Simulation summary

crystal  space group  system  method  remark  result  experiment
nickel(III) phosphate  I4$_{1}$md  -  r2SCAN  -  volume 9 Å^3/atom  -
Si$_{2}$H$_{7}$NS  Cc  -  SCAN  doubtful  harmonic average of the effective mass of holes over crystal directions 1.845 mₑ  -
Ba6Pt5O15  R32  -  SevenNet-0 (machine-learned potential)  -  Voigt–Reuss–Hill shear modulus 27.39 GPa; Young's modulus E in the Hill approximation 73.73 GPa; elastic stiffness c11 112.7 GPa; elastic stiffness c12 56.80 GPa; elastic stiffness c13 50.98 GPa; elastic stiffness c33 190.1 GPa  -
rubidium lithium cobalt selenide (RbLiCoSe$_{2}$)  I-4m2  on the lattice of RbLiCdSe2  PBEsol+SOC  -  net magnetic moment μ 0.6 μB/atom  -
C$_{7}$H$_{13}$Cl$_{2}$N  P2$_{1}$2$_{1}$2$_{1}$  at 2 GPa  r2SCAN+D3(BJ)  -  volume 8 Å^3/atom  C7H13Cl2N (P212121) at ambient pressure: volume = 9.96 Å³/atom (293 K, diffraction)
CdPb$_{3}$SSe$_{3}$  Immm  Imm2 order with 42% unlike pairs  MS2  doubtful: the gap is so narrow that the bands may be inverted  electron effective mass 0.26 mₑ  -
RuPt2NiAl4  Cmmm  -  PBEsol  -  formation energy -0.8 eV/atom  -
Sn$_{4}$S$_{4}$SeTe$_{3}$  P3m1  -1% biaxial strain in the (0001) plane  r2SCAN-L  -  density of states N(E) averaged over approximately E$_{F}$ ± 0.4 eV 0.276 states/eV per atom  -